Computed values

face-centered cubic Pd was studied in DFT (PBE), where its Voigt–Reuss–Hill shear modulus equals 38.66 GPa, its E_VRH equals 107.6 GPa, its second-order elastic constant C11 equals 189.5 GPa, its second-order elastic constant C12 equals 154.2 GPa, its second-order elastic constant C44 equals 64.92 GPa and its Poisson's ratio (Voigt–Reuss–Hill average) equals 0.392. In experiments on it, the shear modulus is 48.1 GPa (293 K), the Young's modulus is 124 GPa (in tension), the C11 is 227.1 GPa (cubic, single crystal), the C12 is 176.1 GPa (0 K, low-temperature limit), the C44 is 71.73 GPa (single crystal, 300 K) and the Poisson's ratio is 0.393 (polycrystal, static optical interferometry).

Within PET-MAD-S 1.6 (machine-learned potential), Sn2Hf2S5Se2Te (P1) is found to have a Voigt–Reuss–Hill shear modulus of 23.49 GPa, an E_VRH of 59.06 GPa, a highest phonon frequency at q = 0 for the cell used in the calculation of 312.8 cm^-1 and an enthalpy of mixing ΔH_mix from the Cm end members Sn4S5Se2Te and Hf4S5Se2Te of 31.99 meV atom⁻¹.

HgInGaTe4 (I-4) was studied in PET-OMAD-S (machine-learned potential), where its Voigt–Reuss–Hill shear modulus equals 14.85 GPa, its E_VRH equals 38.08 GPa, its highest phonon frequency at q = 0 for the cell used in the calculation equals 209.0 cm^-1, its enthalpy of mixing ΔH_mix from the I-42m end members HgIn2Te4 and HgGa2Te4 equals -2.223 meV atom⁻¹, its Poisson's ratio (Voigt–Reuss–Hill average) equals 0.282 and its speed of sound (longitudinal, polycrystalline) equals 2.734 km/s.

Mg4SnSiO8 (F-43m) was studied in DFT (r2SCAN), where its Voigt–Reuss–Hill shear modulus equals 88.78 GPa, its E_VRH equals 226.7 GPa, its highest phonon frequency at q = 0 for the cell used in the calculation equals 799.2 cm^-1, its enthalpy of mixing ΔH_mix from the Fd-3m end members Mg2SnO4 and Mg2SiO4 equals 32.72 meV atom⁻¹, its Poisson's ratio (Voigt–Reuss–Hill average) equals 0.277 and its speed of sound (longitudinal, polycrystalline) equals 8.205 km/s.

Within MEAM (force field), diamond cubic Si (Fd-3m) is found to have a Voigt–Reuss–Hill shear modulus of 64.93 GPa, an E_VRH of 159.9 GPa, a second-order elastic constant C11 of 163.5 GPa, a second-order elastic constant C12 of 67.06 GPa, a second-order elastic constant C44 of 79.24 GPa and a Poisson's ratio (Voigt–Reuss–Hill average) of 0.231. When it is measured, the shear modulus is 66.2 GPa, the Young's modulus is 165 GPa (single crystal, whisker), the C11 is 166 GPa (diamond, ultrasonic wave propagation), the C12 is 64 GPa (cubic, single crystal, 298 K, adiabatic), the C44 is 79.6 GPa (single crystal, 298 K, adiabatic) and the Poisson's ratio is 0.28 (cubic).

spinel ZnSc2S4 was studied in PET-OMAD-S (machine-learned potential), where its Voigt–Reuss–Hill shear modulus equals 38.45 GPa, its E_VRH equals 99.25 GPa, its second-order elastic constant C11 equals 115.6 GPa, its second-order elastic constant C12 equals 60.73 GPa and its second-order elastic constant C44 equals 48.23 GPa.

Cu4Ni (R-3m) was studied in MACE-MPA-0 (machine-learned potential), where its Voigt–Reuss–Hill shear modulus equals 55.01 GPa, its E_VRH equals 146.2 GPa, its second-order elastic constant C11 equals 243.6 GPa, its second-order elastic constant C12 equals 105.0 GPa, its second-order elastic constant C13 equals 81.39 GPa and its second-order elastic constant C33 equals 259.7 GPa.

Ba2HF3 (R3m) was studied in PET-MAD-S 1.6 (machine-learned potential), where its Voigt–Reuss–Hill shear modulus equals 27.19 GPa, its E_VRH equals 69.40 GPa, its second-order elastic constant C11 equals 89.80 GPa, its second-order elastic constant C12 equals 33.90 GPa, its second-order elastic constant C13 equals 31.23 GPa and its second-order elastic constant C33 equals 92.28 GPa.

Within DFT (PBE), TiSiN2O (P21) is found to have a Voigt–Reuss–Hill shear modulus of 47.22 GPa, an E_VRH of 123.6 GPa, a highest phonon frequency at q = 0 for the cell used in the calculation of 928.3 cm^-1, a Poisson's ratio (Voigt–Reuss–Hill average) of 0.308, a speed of sound (longitudinal, polycrystalline) of 7.849 km/s and a polycrystalline shear wave velocity of 4.130 km/s.

Ga2AlAs2Sb (P3m1) was studied in PET-MAD-S 1.6 (machine-learned potential), where its Voigt–Reuss–Hill shear modulus equals 36.79 GPa, its E_VRH equals 91.78 GPa, its second-order elastic constant C11 equals 114.4 GPa, its second-order elastic constant C12 equals 36.01 GPa, its second-order elastic constant C13 equals 29.56 GPa and its second-order elastic constant C33 equals 126.2 GPa.

VNb2TaO8 (C222) was studied in SevenNet-0 (machine-learned potential) (remark: doubtful: it relaxed to a cell whose proportions differ from the given one's by over 8%), where its Voigt–Reuss–Hill shear modulus equals 22.47 GPa, its E_VRH equals 63.77 GPa, its highest phonon frequency at q = 0 for the cell used in the calculation equals 655.5 cm^-1, its Poisson's ratio (Voigt–Reuss–Hill average) equals 0.419, its speed of sound (longitudinal, polycrystalline) equals 5.351 km/s and its polycrystalline shear wave velocity equals 1.998 km/s.

Within PBE+D3(BJ), Y3LaGe2I4 (Pm) is found to have a Voigt–Reuss–Hill shear modulus of 15.93 GPa, an E_VRH of 39.75 GPa, a highest phonon frequency at q = 0 for the cell used in the calculation of 205.4 cm^-1, an enthalpy of mixing ΔH_mix from the R-3m end members La2GeI2 and Y2GeI2 of 7.179 meV atom⁻¹ and a Poisson's ratio (Voigt–Reuss–Hill average) of 0.247.

Al2GaInO6 (Cm) was studied in SevenNet-l3i5 (machine-learned potential), where its Voigt–Reuss–Hill shear modulus equals 64.09 GPa, its E_VRH equals 168.4 GPa, its highest phonon frequency at q = 0 for the cell used in the calculation equals 721.3 cm^-1, its Poisson's ratio (Voigt–Reuss–Hill average) equals 0.314, its speed of sound (longitudinal, polycrystalline) equals 6.893 km/s and its polycrystalline shear wave velocity equals 3.589 km/s.

Within MACE-MPA-0 (machine-learned potential), Ga2In2PAs2Sb (Pm) is found to have a Voigt–Reuss–Hill shear modulus of 24.49 GPa, an E_VRH of 63.71 GPa, a highest phonon frequency at q = 0 for the cell used in the calculation of 303.2 cm^-1, an enthalpy of mixing ΔH_mix from the Pm end members Ga4PAs2Sb and In4PAs2Sb of 14.27 meV atom⁻¹, a Poisson's ratio (Voigt–Reuss–Hill average) of 0.301 and a Vickers hardness predicted by an empirical model of 3.698 GPa.

YInSc3AlN6 (Cm) was studied in PET-OMat-S (machine-learned potential), where its Voigt–Reuss–Hill shear modulus equals 105.1 GPa, its E_VRH equals 259.8 GPa, its highest phonon frequency at q = 0 for the cell used in the calculation equals 621.6 cm^-1, its enthalpy of mixing ΔH_mix from the Cm end members Y2Sc3AlN6 and In2Sc3AlN6 equals -9.600 meV atom⁻¹, its Poisson's ratio (Voigt–Reuss–Hill average) equals 0.236 and its speed of sound (longitudinal, polycrystalline) equals 7.641 km/s.

Mg2SiSe6S (R3) was studied in PBE+D3(BJ), where its Voigt–Reuss–Hill shear modulus equals 18.91 GPa, its E_VRH equals 46.74 GPa, its second-order elastic constant C11 equals 89.15 GPa, its second-order elastic constant C12 equals 25.57 GPa and its second-order elastic constant C13 equals 11.56 GPa.